Computed values

double perovskite BiErBa$_{2}$O$_{6}$
functional: MACE-MPA-0 (machine-learned potential)
formation energy: -2.59 eV per atom

CdSr$_{2}$As$_{2}$ (space group Cmc2$_{1}$, #36)
functional: DFT-PBEsol
formation energy: -0.97 eV per atom

rhombohedral perovskite AlLaO$_{3}$, under biaxial strain of +1.6% in the (10-10) plane
functional: DFT-PBEsol
lowest optical phonon at the zone centre (negative if imaginary): 59.79 cm⁻¹
mean lattice thermal conductivity at 300 K: 8.024 W/(m K)
mean lattice thermal conductivity at 300 K with a single isotope of each element: 8.030 W/(m K)
experimental value: unstrained AlLaO3 (R-3c): thermal conductivity 0.32 W/(cm K) (single crystal, substrate at superconducting YBCO bolometer operating temperature)

GaCs$_{3}$F$_{6}$ (space group P-1, #2)
functional: DFT-r2SCAN
bulk modulus: 35 GPa

Ag2ZnPbS4 (space group I-4), -1.5% biaxial strain in the (001) plane, other dimensions held
functional: DFT-HSE06
computed band gap: 0.83 eV

B$_{2}$Cl$_{3}$I$_{3}$ (space group Pm, #6), pressurized to 3 GPa
functional: GW (G0W0@HSE06)
computed smallest direct gap: 5.083 eV

AgTi$_{2}$ (space group I4/mmm, #139)
functional: GAM
volume: 17.7 Å³ per atom

ZnCa (space group Pm-3m, #221)
functional: r²SCAN+rVV10
volume: 24.0 Å³ per atom

Zr$_{2}$HfB$_{6}$ (space group P6/mmm, #191)
functional: DFT-HSE06
density of states within about 0.2 eV of the Fermi level: 0.086 states/eV per atom
shear modulus (Hill average): 258.8 GPa
Young's modulus (Hill average): 580.2 GPa
elastic constant C11: 620.1 GPa
elastic constant C12: 56.89 GPa
elastic constant C13: 118.8 GPa

SnHf$_{2}$S$_{2}$Se$_{4}$ (space group P3m1, #156), under uniaxial strain of +1% in the [11-20] direction
functional: rVV10
volume: 25.3 Å³ per atom

PtHfSi (space group P-62m, #189)
functional: PET-OMAD-S (machine-learned potential)
elastic Debye temperature: 306.7 K

TiHfSe$_{6}$ (space group Pm, #6)
functional: HSE06+D3(BJ)
volume: 21.2 Å³ per atom

Ag3BiTe4 (space group I4/mmm), on the lattice of In3BiTe4
functional: DFT-r2SCAN
remark: doubtful
density of states within about 0.2 eV of the Fermi level: 0.710 states/eV per atom

Au$_{8}$La$_{2}$SrBa (space group Immm, #71)
functional: r²SCAN+SOC
density of states within about 0.4 eV of the Fermi level: 0.553 states/eV per atom

YGa (space group Cmcm)
functional: DFT-PBEsol
remark: doubtful: it relaxed to a cell whose proportions differ from the given one's by over 8%
density of states within about 0.4 eV of the Fermi level: 0.825 states/eV per atom

MgHf3N4 (space group Pm-3m), +1.2% shear strain between [001] and [110]
functional: DFT-r2SCAN
mean distance to the nearest neighbour: 2.243 Å
shortest distance from N to its first shell of neighbours: 2.243 Å
longest distance from N to its first shell of neighbours: 2.243 Å

MoWTiTa (space group F-43m, #216)
functional: DFT-r2SCAN
elastic constant C44: 49.21 GPa
Poisson's ratio (Hill average): 0.385
longitudinal speed of sound in a polycrystal: 4.742 km/s
transverse speed of sound in a polycrystal: 2.052 km/s
elastic Debye temperature: 272.0 K

GdIr (space group P63/mmc)
functional: DFT-PBEsol
magnetic moment: 3.49 μB per atom

Ba2CuAu (space group P63/mmc), -1.5% uniaxial strain along [1-100]
functional: DFT-r2SCAN
density of states within about 0.2 eV of the Fermi level: 0.658 states/eV per atom
energy relative to the unstrained cell: 1.078 meV/atom
uniaxial stress, positive in tension: -0.562 GPa

Ba3CaSbTe2Cl (space group Immm)
functional: mBEEF
remark: doubtful: the cell and its end members may not have kept one structure
energy of mixing from Ba4SbTe2Cl and Ca4SbTe2Cl in the I4/mmm structure: 41.28 meV/atom

Nb$_{4}$GeC$_{2}$Sb (space group P-6m2, #187)
functional: PET-OMAD-S (machine-learned potential)
volume: 14.8 Å³ per atom

Cu$_{3}$HfS$_{4}$ (space group I-42m, #121)
functional: vdW-DF3-opt2
density of states within about 0.2 eV of the Fermi level: 1.044 states/eV per atom

RbMnSe2 (space group I-4m2)
functional: DFT-r2SCAN
lattice constant a: 3.971 Å
lattice constant c: 14.41 Å
density: 4.358 g/cm³
mean distance to the nearest neighbour: 2.728 Å
experimental value: a = 4.266, c = 14.033 Å (diffraction)

In$_{2}$V$_{4}$CO (space group P-3m1, #164)
functional: DFT-HSE06
computed band gap: 0.00 eV